DFT results

When tetragonal NaLiBeGeSe4 in I-4, No. 82 (-1% uniaxial strain along [001]) is calculated with GGA-PBEsol, the hole effective mass (harmonic mean over directions) is 0.651 m0, the E_strained − E_unstrained is 0.108 meV/atom and the σ_uniaxial (tensile > 0) is -0.131 GPa. We ran PBEsol+DMFT on tetragonal MgFe2Pd9 in I4/mmm, No. 139 (I4/mmm order with 56% unlike pairs) and found that its long-time d-shell moment in the paramagnet (maximum over sites) is 2.971 μB and its maximum short-time (τ = 0) d-shell moment is 3.080 μB. We ran RPA@r2SCAN on tetragonal ZrPd2In5 in I4/mmm, No. 139 (remark: doubtful: it includes the strain energy of another functional's geometry) and found that its ΔEf is -0.46 eV/atom. When rhombohedral HgZn4Se2Te3 in R3m, No. 160 is calculated with GGA-PBEsol, the ΔEf is -0.39 eV/atom. We ran RPA@r2SCAN on cubic Pb2HfSnO6 in Fm-3m, No. 225 and found that its ΔEf is -2.17 eV/atom. We ran r²SCAN on cubic MgIrLi2 in F-43m, No. 216 and found that its density of states within about 0.2 eV of the Fermi energy is 0.315 states/eV per atom, its isotropic shear modulus μ (Hill approximation) is 26.01 GPa, its E_Hill is 69.22 GPa, its relative total energy (I4/mmm phase taken as zero) is -45.54 meV/atom and its Hill-averaged Poisson ratio is 0.331. We ran WC on NbRhAl5 in P4/mmm and found that its theoretical Eg is 0.00 eV. We ran vdW-DF-cx on BiInCl6 in R-3 and found that its elastic stiffness constant C33 is 43.28 GPa, its elastic stiffness constant C44 is 19.87 GPa, its Hill-averaged Poisson ratio is 0.280, its longitudinal sound velocity vl (polycrystalline) is 3.369 km s⁻¹, its polycrystalline transverse sound velocity is 1.863 km s⁻¹ and its Debye temperature from elastic wave velocities is 207.6 K. When rhombohedral HfTa2AlC3 in R3m, No. 160 is calculated with r²SCAN, the volume is 12.4 Å^3/atom. When trigonal ThCu2Sb2 in P-3m1, No. 164 is calculated with GGA-PBEsol, the volume is 22.7 Å^3/atom. We ran PET-OMat-S (machine-learned potential) on La2VNiO6 in R-3 (+1% biaxial strain in the (0001) plane) (remark: not the ground state) and found that its volume is 12.4 Å^3/atom. We ran SevenNet-l3i5 (machine-learned potential) on hexagonal Ir2Te in P6_3/mmc, No. 194 and found that its lowest zone-center optical phonon frequency (negative if imaginary) is 57.52 cm-1. We ran rVV10 on triclinic C30H20OS in P-1, No. 2 and found that its ΔEf is -0.08 eV/atom. When B2 MgLa is calculated with r²SCAN, the volume is 31.5 Å^3/atom. Measurements on it find a volume of 31.05 Å³/atom (diffraction). We ran r²SCAN on hexagonal GdPdSn in P-62m, No. 189 and found that its polycrystalline transverse sound velocity is 2.234 km s⁻¹ and its Debye temperature from elastic wave velocities is 264.6 K. When SrCu2GeSb2 in P-3m1 is calculated with HSE06, the volume is 22.9 Å^3/atom. When rhombohedral manganous oxide in R-3m, No. 166 (-1.2% biaxial strain in the (0001) plane) is calculated with MACE-MPA-0 (machine-learned potential), the highest Γ-point phonon frequency of the simulation cell is 455.5 cm-1. When hexagonal stannous telluride in P6_3/mmc, No. 194 (on the lattice of PbTe) is calculated with TASK, the density of states within about 0.2 eV of the Fermi energy is 0.039 states/eV per atom. When CsNa2As in R3m is calculated with HSE06, the unit cell dimension a is 5.108 Å, the unit-cell edge length c is 19.75 Å, the crystallographic density Dx is 2.833 g/cm^3 and the mean NN distance is 3.110 Å. We ran GGA-PBEsol on cubic AuSn in Pm-3m, No. 221 and found that its crystallographic density Dx is 12.38 g/cm^3, its mean NN distance is 3.018 Å, its unit cell dimension a is 3.485 Å and its shortest distance between gold and a neighbouring atom is 3.018 Å. Measurements on AuSn (δ, NiAs type, P63/mmc) find a density of 11.74 g/cm³. We ran r²SCAN on tetragonal HfZrPt2Pd4 in P4/mmm, No. 123 (-1.6% biaxial strain in the (110) plane) and found that its unit cell dimension a is 5.627 Å, its unit-cell edge length c is 3.973 Å, its crystallographic density Dx is 14.34 g/cm^3, its mean NN distance is 2.787 Å, its smallest first-neighbour distance of platinum is 2.789 Å and its first-shell Pt bond distance (max.) is 2.834 Å. When monoclinic H8Zn3P2O12 in P2_1/c, No. 14 is calculated with GGA-PBEsol (remark: doubtful), the hole effective mass (harmonic mean over directions) is 5.018 m0. We ran r²SCAN on Li2HPSe4 in P1 and found that its ΔEf is -0.60 eV/atom. When orthorhombic bismuth tungsten oxide in Aea2, No. 41 (+2% biaxial strain in the (100) plane) is calculated with HSE06, the first-shell O bond distance (max.) is 2.846 Å and the ε⊥ (normal to the (100) plane) is -0.791 %. When orthorhombic Ca3YNP2 in Immm, No. 71 (-0.75% uniaxial strain along [001]) is calculated with HSE06, the theoretical Eg is 1.36 eV. When monoclinic MnRuBr6 in C2/m, No. 12 is calculated with r2SCAN+rVV10, the smallest first-neighbour distance of bromine is 2.447 Å and the first-shell Br bond distance (max.) is 2.812 Å. We ran r2SCAN+rVV10 on LiMgLa2Co2Si4 in C222 and found that its net magnetic moment μ is 0.31 μB per atom. When trigonal Co3CuIn4 in P3m1, No. 156 is calculated with r2SCAN+rVV10, the ΔEf is 0.36 eV/atom. We ran LDA on orthorhombic Al5PAs4 in Imm2, No. 44 and found that its theoretical Eg is 1.31 eV. We ran mTASK on alpha-dimagnesium tricarbide (at 12 GPa) and found that its energy at which optical absorption first reaches 10 per micrometre is 4.058 eV, its power reflection coefficient at 589 nm is 16.31 %, its index of refraction at 589 nm is 2.355, its k at 589 nm is 0.000, its index of refraction at 193 nm is 1.738 and its k at 193 nm is 1.768. When CrAu3 in Pm-3m (-1% biaxial strain in the (001) plane) is calculated with LDA (remark: doubtful), the magnetocrystalline anisotropy energy (positive for an easy axis) is 0.074 meV/atom. When Ir8Ni in I4/mmm (+2% biaxial strain in the (110) plane, other dimensions held) is calculated with LDA, the density of states within about 0.2 eV of the Fermi energy is 1.194 states/eV per atom.